First-principles data

Compound  Symmetry  System  Method  Mean atomic volume [Å3/atom]  measured
PtCoB2  I-4m2  +1.5% biaxial strain in the (001) plane  CHGNet 0.3.0 (machine-learned potential)  9.5  -
orthorhombic GeSi3O8  Immm  (001) in-plane biaxial strain of +0.75%  PET-MAD-S 1.6 (machine-learned potential)  8.3  -
baddeleyite (ZrO2)  -  external pressure of 7.5 GPa  rigid-ion Morse (force field)  11.4  ZrO2 (P21/c) at ambient pressure: volume 11.73 Å³/atom (298 K, diffraction)
tetragonal Al7NiPt2Ru4  P4mm  external pressure of 4 GPa  PET-MAD-S 1.6 (machine-learned potential)  13.1  -
trigonal FeBN2  P-3m1  external pressure of 2 GPa  rev-vdW-DF2  9.3  -
orthorhombic Zr2VF11  Ibam  -  PBE+U  14.2  -
cubic TaZrBaNaO6  F-43m  -  LDA  13.3  -
orthorhombic Ag2HOI  Pnma  -  PBEsol  20.3  -